First-principles data

## V<sub>6</sub>FeRu (space group Cmmm, orthorhombic)
r2SCAN meta-GGA results
volume: 12.8 Å³/atom

## Ca<sub>5</sub>Y<sub>3</sub>Se<sub>8</sub> (space group R-3m, rhombohedral)
r2SCAN+rVV10 results
volume: 24.7 Å³/atom

## TiGa2Al (space group I-4m2)
r2SCAN meta-GGA results
volume: 15.5 Å³/atom

## Ca(HF)(AsF<sub>6</sub>)<sub>2</sub> (space group P2<sub>1</sub>/c, monoclinic)
r2SCAN meta-GGA results
volume: 13.6 Å³/atom
experiment: volume = 13.47 Å³/atom (diffraction)

## ScZr5Ir6 (space group C2/m)
r2SCAN meta-GGA results
volume: 17.6 Å³/atom

## MgMn<sub>4</sub>O<sub>4</sub>F<sub>6</sub> (space group P1, triclinic)
r2SCAN+U results
volume: 11.5 Å³/atom

## Sr<sub>2</sub>CaAsCl<sub>3</sub> (space group P4/mmm, tetragonal)
r2SCAN+rVV10 results
volume: 30.1 Å³/atom

## Ni<sub>5</sub>Pt<sub>7</sub> (space group C2/m, monoclinic)
r2SCAN meta-GGA results
volume: 13.6 Å³/atom

## NaBaTbBr<sub>6</sub> (space group P-31c, trigonal)
r2SCAN+rVV10 results
volume: 35.5 Å³/atom

## SrAlSn<sub>3</sub> (space group C2/m, monoclinic)
r2SCAN meta-GGA results
volume: 28.1 Å³/atom

## RbCuIrCl<sub>6</sub> (space group C2, monoclinic)
r2SCAN+rVV10 results
volume: 26.9 Å³/atom

## strontium monosilicide (space group Immm, orthorhombic)
r2SCAN meta-GGA results
volume: 28.0 Å³/atom
experiment: SrSi (Cmcm): volume = 27.64 Å³/atom (diffraction)

## Ba<sub>2</sub>AgSn<sub>3</sub> (space group Fmmm, orthorhombic)
r2SCAN meta-GGA results
volume: 34.1 Å³/atom

## Zr<sub>2</sub>TiAl<sub>3</sub> (space group P6<sub>3</sub>/mmc, hexagonal)
r2SCAN meta-GGA results
volume: 18.4 Å³/atom

## double perovskite K<sub>2</sub>NaAlH<sub>6</sub>
r2SCAN meta-GGA results
volume: 13.0 Å³/atom

## Ca3ScMg4 (space group P4/mmm)
r2SCAN meta-GGA results
volume: 29.1 Å³/atom

## cerium orthotantalate (space group I4<sub>1</sub>/a, tetragonal)
r2SCAN+U results
volume: 13.8 Å³/atom
experiment: CeTaO4 (P21/c): volume = 13.36 Å³/atom (diffraction)

## Ba<sub>2</sub>AgAtO<sub>6</sub> (space group R-3, rhombohedral)
r2SCAN meta-GGA results
volume: 15.7 Å³/atom

## K<sub>4</sub>YNp<sub>3</sub>O<sub>12</sub> (space group C2/m, monoclinic)
r2SCAN+U results
volume: 15.6 Å³/atom

## La<sub>2</sub>In<sub>3</sub> (space group P4/mbm, tetragonal)
r2SCAN meta-GGA results
volume: 30.3 Å³/atom

## Ce<sub>3</sub>CuGeS<sub>7</sub> (space group P6<sub>3</sub>, hexagonal)
r2SCAN meta-GGA results
volume: 22.4 Å³/atom

## Cu2P3O9 (space group Cmcm)
r2SCAN meta-GGA results
volume: 12.3 Å³/atom

## FeGeSe (space group P2<sub>1</sub>/c, monoclinic)
r2SCAN meta-GGA results
volume: 15.4 Å³/atom

## Rb2Pu2O7 (space group P21/c)
r2SCAN+U results
volume: 17.3 Å³/atom